Calculated properties

G-phase Mn<sub>6</sub>Ni<sub>16</sub>Si<sub>7</sub> by DFT-r2SCAN -> G 93.2 GPa, elastic modulus 238 GPa, lateral contraction ratio ν 0.28, density ρ 7.22 g/cc, inverse volume compressibility 180 GPa, A^U 0.03 [measured: Young's modulus = 220 GPa (polycrystal, Berkovich nanoindentation)]
BaMgGa2Sn2 (P-3m1) by DFT-r2SCAN -> G 21.2 GPa, elastic modulus 54.2 GPa, lateral contraction ratio ν 0.28, density ρ 5.57 g/cc, inverse volume compressibility 39.2 GPa, A^U 2.4
Au<sub>2</sub>Ca<sub>2</sub>Zn<sub>3</sub> (C2/m) by DFT-r2SCAN -> G 23.0 GPa, elastic modulus 61.6 GPa, lateral contraction ratio ν 0.34, density ρ 7.88 g/cc, inverse volume compressibility 60.6 GPa, A^U 1.8
Ir<sub>7</sub>Rh (Fm-3m) by DFT-r2SCAN -> G 229 GPa, elastic modulus 569 GPa, lateral contraction ratio ν 0.24, density ρ 21.3 g/cc, inverse volume compressibility 367 GPa, A^U 0.19